DFT results

## BaH2 [Pnma, No. 62]
GLLB-SC results
theoretical smallest direct gap: 6.090 eV

## GaIn2P3 [P3m1, No. 156], +1% (0001) biaxial strain
HSE06@PBE results
theoretical smallest direct gap: 1.016 eV

## BiN4NbZn2 [Pm, No. 6], +1.5% (010) biaxial strain
revPBE results
theoretical smallest direct gap: 1.132 eV

## Br2N2Sr2Ti [I4/mmm, No. 139], under 15 GPa pressure
HSE results
theoretical smallest direct gap: 1.331 eV

## MgO [Fm-3m, No. 225], under 10 GPa pressure
HSE results
theoretical smallest direct gap: 7.089 eV
measured: MgO (Fm-3m) at ambient pressure: band gap = 7.6 eV

## Al3P2As [P3m1], on the lattice of Ga3P2As
HSE results
theoretical smallest direct gap: 3.289 eV

## MoSe2, sheet, +2.4% uniaxial strain in its plane, at right angles to a shortest lattice vector, other dimensions held
rSCAN results
theoretical smallest direct gap: 1.397 eV

## O2Ti [P3121, No. 152], [11-20] axis strained uniaxially by -0.5%
GGA-PBE results
theoretical smallest direct gap: 3.443 eV
measured: unstrained O2Ti (anatase, I41/amd): smallest direct gap = 3.5 eV

## Na2NbO6Ta [Pmm2, No. 25], under 3 GPa pressure
HSE06@PBE results
theoretical smallest direct gap: 4.070 eV

## O2PbSTi [P4/mmm, No. 123]
HSE results
theoretical smallest direct gap: 0.919 eV

## Zn2SSe [P3m1], -1% biaxial strain in the (0001) plane
GGA-PBEsol results
theoretical smallest direct gap: 1.384 eV

## O9Ta2Zn4 [P-3c1, No. 165], +3% (10-10) biaxial strain
HSE06@PBE results
theoretical smallest direct gap: 5.133 eV

## HfS2Se6Zr3 [Pm, No. 6]
HSE06@PBE results
theoretical smallest direct gap: 1.000 eV

## CsCl-type RbBr [Pm-3m]
optB88-vdW results
theoretical smallest direct gap: 4.401 eV
measured: RbBr (NaCl structure, Fm-3m): band gap = 7.2 eV

## B-O5Ta2 [C2/c, No. 15]
HSE06@PBE results
theoretical smallest direct gap: 5.213 eV
measured: O5Ta2 (Amm2): band gap = 4.0 eV (powder, diffuse reflectance)

## GeO8SnZr2 [Cmm2, No. 35]
LDA results
theoretical smallest direct gap: 2.291 eV

## GaTe, isolated sheet
HSE06@PBE results
theoretical smallest direct gap: 2.287 eV

## BiSbS3 [Cm]
PBE+D3(BJ) results
theoretical smallest direct gap: 0.361 eV

## AsIn6P5 [C222, No. 21], +1.2% (001) biaxial strain
HSE06@PBE results
theoretical smallest direct gap: 0.904 eV

## HfO8Si3 [C2/m, No. 12], with the lattice vectors of TiSi3O8
r²SCAN results
theoretical smallest direct gap: 4.283 eV

## BaSrZrPbO6 [F-43m]
PBE0@PBE results
theoretical smallest direct gap: 4.942 eV

## BaO6SrZr2 [Imm2, No. 44], -1% (010) biaxial strain
HSE06@PBE results
theoretical smallest direct gap: 5.611 eV

## Li2ClF [P4/mmm], +3% uniaxial strain along [100]
HSE06@PBE results
theoretical smallest direct gap: 7.901 eV

## MoS3TeW [P3m1, No. 156], -1.5% (0001) biaxial strain
LDA results
theoretical smallest direct gap: 1.237 eV

## GaN [Fmm2, No. 42]
GW (G0W0@PBE) results
theoretical smallest direct gap: 2.674 eV
measured: GaN (2H, P63mc): band gap = 3.4 eV

## ordered Hf0.5Zr0.5O2 [Pmmn, No. 59], +1.6% (001) biaxial strain
GLLB-SC results
theoretical smallest direct gap: 7.051 eV

## CsSrBr3 [Cm]
HSE06@PBE results
theoretical smallest direct gap: 5.623 eV

## ordered AlP0.25As0.75 [Amm2, No. 38]
B3PW91 results
theoretical smallest direct gap: 2.704 eV

## ordered In0.5Ga0.5N [P3m1, No. 156], [0001] axis strained uniaxially by +0.5%
HSE06@PBE results
theoretical smallest direct gap: 1.240 eV
measured: In0.5Ga0.5N (alloy, wurtzite, P63mc): band gap = 1.75 eV (film, 295 K, optical absorption)

## Nb2O6Pb [R3, No. 146]
GGA-PBE results
theoretical smallest direct gap: 2.787 eV

## AsBiS6SnTl2 [P3, No. 143]
HSE06@PBE results
theoretical smallest direct gap: 1.781 eV

## Ga2KNaTe4 [I422, No. 97], [110] axis strained uniaxially by +2%
GW (G0W0@PBE) results
theoretical smallest direct gap: 1.475 eV